Simulation summary

Cr4TaN5 (space group P-6m2); HSE06; theoretical bandgap: 0.50 eV
rhombohedral La<sub>2</sub>GeBr<sub>2</sub> (space group R-3m); r2SCAN+D4; net magnetization: 0.00 μ_B/atom
full-Heusler YPd<sub>2</sub>Sn; linear response in PBEsol; electron-phonon interaction constant λ: 1.37; vs measured: electron–phonon coupling constant = 0.7 (polycrystal, by McMillan's formula, inverted McMillan formula from Tc and the Debye temperature)
orthorhombic sodium platinum boride (NaPtB) (space group Pbam); PBEsol; average volume per atom: 15.2 Å³/atom
orthorhombic caesium tin iodide (CsSnI<sub>3</sub>) (space group Cmmm); r²SCAN; E<sub>form</sub>: -1.05 eV per atom
orthorhombic yttrium aluminum carbide (YAlC) (space group Cmcm); r2SCAN+rVV10; spectral bandwidth of optical hyperbolicity: 0.00 eV; CIE 1976 a,b chroma: 1; L*: 70; a*: 1; CIE b*: 0.00; minimum plasma energy over polarizations: 2.33 eV
tetragonal LiMg<sub>2</sub>Ga<sub>2</sub> intermetallic (space group P4/m); r²SCAN; net magnetization: 0.00 μ_B/atom
orthorhombic magnesium rhodium boride (Mg<sub>2</sub>RhB<sub>6</sub>) (space group Cmmm); r²SCAN; net magnetization: 0.00 μ_B/atom